First-principles data

At the PBEsol level, GeBiGaSe₄ [I4̄m2] shows a ρ of 6.586 g/cm³, a mean nearest-neighbour (NN) spacing of 2.702 Å, an a of 5.608 Å, a lattice parameter c of 10.70 Å and an average Ga-site bond length (6 nearest neighbors) of 2.730 Å.
According to rev-vdW-DF2, ScGe₂SbS₅ [P3m1] has a formation enthalpy of -0.81 eV/atom.
At the PBE level, Sn₅S₂Se₃ [R3̄m] (uniaxial strain ε = -1% along [100]) shows a strain energy of 0.483 meV per atom and a σ (uniaxial, tension positive) of -0.572 GPa.
According to PBEsol, TiCr₃S₆ [R3] has a mean atomic volume of 15.8 Å3/atom.
According to MACE-MPA-0+D3(BJ) (machine-learned potential), CuAuRe₂O₈ [I4̄] has a formation enthalpy of -1.24 eV/atom.
According to r2SCAN, NaLaZr2O6 [Pmma] (Pmma order with 33% unlike pairs) has a calculated VBM–CBM gap of 4.20 eV.
According to GW (G0W0 from PBE), ZrGeO4 [I-4m2] (+4.5% biaxial strain in the (110) plane) has a calculated minimum direct band gap of 4.585 eV.
At the PBE level, Mo₂Re [Fmmm] (under biaxial strain of +1% in the (001) plane) shows a density of states within about 0.2 eV of the Fermi energy of 0.887 states/eV per atom and a mean Fermi velocity ⟨vF⟩ of 6.472 10⁵ m/s.
According to PBE, HfNbCN [P4/mmm] has a density of states within about 0.2 eV of the Fermi energy of 0.367 states/eV per atom and a mean Fermi velocity ⟨vF⟩ of 7.688 10⁵ m/s.
At the PBEsol level, NbWAl₁₀ [R3̄] (uniaxial strain ε = -2% along [0001]) shows a density of states within about 0.4 eV of the Fermi energy of 0.205 states/eV per atom, a strain energy of 5.111 meV per atom and a σ (uniaxial, tension positive) of -5.275 GPa.
At the PBEsol level, MgZn₃S₄ [Pm] (uniaxial strain ε = +2.4% along [010]) shows a strain energy of 2.662 meV per atom and a σ (uniaxial, tension positive) of 1.847 GPa.
At the LAK level, TiTaO₄ [P4̄m2] shows a density of states within about 0.2 eV of the Fermi energy of 0.339 states/eV per atom, a spin polarization near the Fermi level of 81.60 % and a largest on-site spin moment of 0.820 μ_B.
At the PW91 level, Li₂Ni₂CS [P4mm] shows a density of states within about 0.2 eV of the Fermi energy of 0.408 states/eV per atom.
According to GFN1-xTB (tight binding), SiGe [Pmma] (-2% biaxial strain in the (100) plane) has a mean atomic volume of 22.5 Å3/atom.
At the rev-vdW-DF2 level, Re2O4Cl5 [P1] (+0.75% biaxial strain in the (001) plane) (remark: doubtful: the cell isn't fully relaxed) shows a directional harmonic mean hole mass ⟨1/mh*⟩⁻¹ of 6.240 m_0, a largest on-site spin moment of 0.708 μ_B, a strain energy of -0.026 meV per atom and an average in-plane normal stress (+ tensile, − compressive) of 0.135 GPa.
At the r2SCAN level, Ta₂VNb₃C₆ [C2/m] (under biaxial strain of +1.5% in the (100) plane) shows a density of states within about 0.4 eV of the Fermi energy of 0.391 states/eV per atom, a strain energy of 11.10 meV per atom and an average in-plane normal stress (+ tensile, − compressive) of 10.64 GPa.
According to EAM (force field), ZrTa [Cmmm] (remark: without LO-TO splitting) has a top zone-centre optical mode of 195 cm⁻¹.
At the PET-OMat-S (machine-learned potential) level, MgZnO₂ [R3m] (uniaxial strain ε = +1.2% along [112̄0]) shows a mean atomic volume of 12.4 Å3/atom.
According to PBEsol, La3MnBr3 [Pm-3m] (spins ferromagnetic) has a mean atomic volume of 30.4 Å3/atom.
According to GW (G0W0 from PBE), SnGeO₄ [Cmmm] has a calculated VBM–CBM gap of 2.64 eV.
At the HSE06 level, Zn₂PCl [P3m1] shows a calculated VBM–CBM gap of 0.43 eV.
According to Stillinger-Weber (force field), Zn₄SSeTe₂ [Pm] (under 1.5 GPa) has a mean atomic volume of 24.4 Å3/atom.
At the PET-OMat-S (machine-learned potential) level, Fe2PdNi [P3m1] shows a mean atomic volume of 12.6 Å3/atom.
According to PBE+U, NaLa₄VO₈ [Cmmm] has a formation enthalpy of -3.29 eV/atom.
At the revPBE level, Sr₂TiPbO₆ [Fm3̄m] shows a conduction-band effective mass of 0.38 m_0.
According to PBEsol, MnGa4 [Im-3m] has a mean atomic volume of 17.0 Å3/atom.
According to HSE06@PBE, GeSi2O6 [C222] (+2% biaxial strain in the (100) plane, other dimensions held) has a calculated VBM–CBM gap of 6.05 eV.
At the RPBE level, Ba₂ZrSnO₆ [Fm3̄m] (under biaxial strain of -1% in the (001) plane) shows a calculated minimum direct band gap of 3.813 eV. In the lab, unstrained BaZr0.5Sn0.5O3 (alloy, Pm-3m) shows a band gap of 4.2 eV (UV-vis diffuse reflectance at room temperature).
According to PBEsol, MnFePd₆ [P4/mmm] has a total magnetic moment per atom of 1.11 μB per atom.
At the PBE level, In₂Ni₃Sn₂ [C2/m] shows a ρ of 8.161 g/cm³, a mean nearest-neighbour (NN) spacing of 2.614 Å, an a of 5.321 Å, a b lattice parameter of 3.476 Å, a lattice parameter c of 14.19 Å and a ∠(a, c) of the conventional cell of 93.92 °.
At the AM05 level, CaF2-type CoSi₂ (under biaxial strain of -0.75% in the (111) plane) shows a density of states within about 0.2 eV of the Fermi energy of 0.333 states/eV per atom and a mean Fermi velocity ⟨vF⟩ of 7.637 10⁵ m/s.
At the PBEsol level, HfZrTi₂O₈ [Cm] (+3.38% [010]/[100] shear strain) shows a strain energy of 1.666 meV per atom and a τ of 1.213 GPa.